Computed values

We ran HSE06 hybrid DFT on Rb2K3InBr6 [C2/m] and found that its calculated band gap is 4.06 eV.
When Ca$_{2}$Sb$_{2}$S$_{5}$ [No. 14] is calculated with HSE06 hybrid DFT, the calculated band gap is 2.14 eV.
We ran r²SCAN+rVV10 on Y$_{2}$In$_{2}$SeS$_{3}$ [No. 156] and found that its calculated band gap is 1.05 eV.
We ran HSE06 hybrid DFT on MnGa$_{2}$Cl$_{8}$ [No. 7] and found that its calculated band gap is 5.17 eV.
We ran HSE06 hybrid DFT on Hg$_{2}$TcBr$_{8}$ [No. 12] and found that its calculated band gap is 2.14 eV.
When ReGaGe [No. 107] is calculated with HSE06 hybrid DFT, the calculated band gap is 0.43 eV.
We ran r2SCAN meta-GGA on NiAs-type MnSe [P63/mmc] and found that its calculated band gap is 1.14 eV. Experiment gives MnSe (NaCl type, Fm-3m) a band gap of 2.5 eV.
When Sc$_{2}$VO$_{5}$ [No. 5] is calculated with HSE06 hybrid DFT, the calculated band gap is 2.15 eV.
When Ba$_{2}$Cu$_{3}$O$_{4}$Br$_{2}$ [No. 139] is calculated with HSE06 hybrid DFT, the calculated band gap is 1.99 eV.
We ran HSE06 hybrid DFT on BaCd$_{2}$AsP [No. 156] and found that its calculated band gap is 1.20 eV.
When Sr$_{2}$MnSnSe$_{5}$ [No. 36] is calculated with HSE06 hybrid DFT, the calculated band gap is 0.71 eV.
When Na3Eu3AlP4 [P63mc] is calculated with HSE06 hybrid DFT, the calculated band gap is 0.88 eV.
We ran HSE06 hybrid DFT on K$_{3}$AgCo$_{2}$F$_{9}$ [No. 12] and found that its calculated band gap is 0.93 eV.
When rock salt GdN is calculated with HSE06 hybrid DFT, the calculated band gap is 0.00 eV. As measured, GdN (Fm-3m) has a band gap of 0.95 eV (film, 95 nm, optical absorption).
We ran HSE06 hybrid DFT on ZnInF$_{5}$ [No. 15] and found that its calculated band gap is 5.65 eV.
We ran HSE06 hybrid DFT on C13H9AlBCl6N [P-1] and found that its calculated band gap is 2.52 eV.
We ran r2SCAN meta-GGA on Sr$_{3}$Ca$_{7}$Ga$_{4}$ [No. 12] and found that its calculated band gap is 0.00 eV.
We ran HSE06 hybrid DFT on Sr$_{2}$YPaAs$_{4}$ [No. 10] and found that its calculated band gap is 0.74 eV.
When Ag$_{2}$PO$_{4}$ [No. 11] is calculated with HSE06 hybrid DFT, the calculated band gap is 0.00 eV.
When LaGaBi2 [P21/m] is calculated with HSE06 hybrid DFT, the calculated band gap is 0.00 eV.
We ran HSE06 hybrid DFT on HfP2S6 [R3] and found that its calculated band gap is 2.92 eV.
We ran r²SCAN+rVV10 on CaPa$_{2}$Se$_{6}$ [No. 12] and found that its calculated band gap is 1.63 eV.
When RbPtUTe3 [Cmcm] is calculated with HSE06 hybrid DFT, the calculated band gap is 0.00 eV.
When MgNiRuGe [No. 216] is calculated with HSE06 hybrid DFT, the calculated band gap is 0.00 eV.
We ran HSE06 hybrid DFT on BaBAsS4 [Pnma] and found that its calculated band gap is 3.34 eV.
We ran r2SCAN meta-GGA on Rb$_{3}$NaPb$_{4}$ [No. 63] and found that its calculated band gap is 0.52 eV.
When CsAgGeF$_{6}$ [No. 149] is calculated with HSE06 hybrid DFT, the calculated band gap is 5.08 eV.
When Rb$_{2}$Cu$_{3}$ZnF$_{12}$ [No. 166] is calculated with r2SCAN meta-GGA, the calculated band gap is 0.00 eV.
When Y$_{2}$Co$_{3}$Si$_{5}$ [No. 15] is calculated with r2SCAN meta-GGA, the calculated band gap is 0.00 eV.
We ran HSE06 hybrid DFT on Rb2TlGaBr4 [P2/m] and found that its calculated band gap is 3.81 eV.
We ran r2SCAN meta-GGA on NiRu$_{4}$Ir$_{7}$ [No. 2] and found that its calculated band gap is 0.00 eV.
When FrMn$_{5}$Te$_{8}$ [No. 12] is calculated with r²SCAN+rVV10, the calculated band gap is 0.00 eV.